DFT results

BiSbTe3 (P2/m, no. 10), external pressure of 1.5 GPa; PET-OMAD-S+D3(BJ) (machine-learned potential); mean atomic volume: 29.7 Å^3/atom
HfIn (P4/nmm, no. 129); DFT-HSE06; mean atomic volume: 23.1 Å^3/atom
CsLi2Bi (Pmmn); DFT-HSE06; mean atomic volume: 33.6 Å^3/atom
ordered AgI0.25Cl0.75 (Pm-3m, no. 221); DFT (LDA); mean atomic volume: 21.1 Å^3/atom
NaMgRhH6 (F-43m, no. 216); MACE-MPA-0 (machine-learned potential); mean atomic volume: 8.9 Å^3/atom
ZrNH (F-43m); AM05; mean atomic volume: 10.2 Å^3/atom
SbAsO2F2 (P1, no. 1); SevenNet-l3i5+D3(BJ) (machine-learned potential); mean atomic volume: 16.9 Å^3/atom
CoIr3Sb4Te4 (R3, no. 146); DFT-HSE06; mean atomic volume: 21.5 Å^3/atom
NiPt3 (R-3m, no. 166); MACE-MPA-0 (machine-learned potential); mean atomic volume: 14.6 Å^3/atom
NiSn4 (I4/mmm), -2.4% biaxial strain in the (001) plane; DFT-PBEsol; mean atomic volume: 22.4 Å^3/atom
Lu2C3N6 (R-3c, no. 167); DFT-HSE06; mean atomic volume: 15.4 Å^3/atom [expt.: volume = 15.13 Å³/atom (293 K, diffraction)]
Ca2CuO3 (Immm, no. 71), -1% strain applied along the [100] axis; PET-OMat-S (machine-learned potential); mean atomic volume: 12.7 Å^3/atom [expt.: unstrained Ca2CuO3 (Immm): volume = 12.56 Å³/atom (diffraction)]
ordered Rb2Se0.5Te0.5 (R-3m, no. 166), -3.6% (11-20) biaxial strain; DFT-HSE06; mean atomic volume: 46.0 Å^3/atom
Ca2LaS3 (P-3m1, no. 164); DFT-HSE06; mean atomic volume: 23.8 Å^3/atom
CsMgBiBr6 (P312, no. 149); DFT (LDA); mean atomic volume: 37.0 Å^3/atom
RuGa2 (Fddd); PET-OMat-S (machine-learned potential); mean atomic volume: 14.5 Å^3/atom
ordered CsMg0.5Cd0.5As (P-4m2, no. 115); PBEsol+D3(BJ); mean atomic volume: 28.4 Å^3/atom
InGa2Al3P6 (Pmm2, no. 25); DFT-r2SCAN; mean atomic volume: 21.2 Å^3/atom
cinnabar (HgS) (P3221), -0.8% biaxial strain in the (11-20) plane; PET-MAD-S 1.6+D3(BJ) (machine-learned potential); mean atomic volume: 23.7 Å^3/atom [expt.: unstrained HgS (P3221): volume = 23.55 Å³/atom (diffraction)]
Ga3AlN3Sb (R3m); DFT-HSE06; mean atomic volume: 14.8 Å^3/atom
Ba2ScNaO4 (P4/mmm, no. 123); DFT (LDA); mean atomic volume: 17.7 Å^3/atom
SrPt4O8 (R-3m, no. 166); r2SCAN+rVV10; mean atomic volume: 15.3 Å^3/atom
ordered Sr0.5Ca1.5Zn3Ga (R3m, no. 160); r2SCAN+SOC; mean atomic volume: 20.3 Å^3/atom
KTaF6 (R-3m, no. 166); SevenNet-l3i5 (machine-learned potential); mean atomic volume: 17.1 Å^3/atom
ZrIrCu (Cmcm, no. 63); DFT-HSE06; mean atomic volume: 16.4 Å^3/atom
MgYZn2 (Fm-3m); TM; mean atomic volume: 19.1 Å^3/atom
CdIn2SiN4 (I-42m), at 10 GPa; DFT-HSE06; mean atomic volume: 12.8 Å^3/atom
CsF2 (I4/mmm, no. 139); MS1; mean atomic volume: 22.7 Å^3/atom
Zr3Mn3Co3SiGe2 (Imm2, no. 44); MACE-MPA-0 (machine-learned potential); mean atomic volume: 14.1 Å^3/atom
Ti6HfAl (P-6m2, no. 187), +0.5% (0001) biaxial strain; DFT-r2SCAN; mean atomic volume: 17.8 Å^3/atom
NaScTiPbO6 (R3); DFT (LDA); mean atomic volume: 11.5 Å^3/atom
LiLaCoCu (C2); vdW-DF3-opt2; mean atomic volume: 18.5 Å^3/atom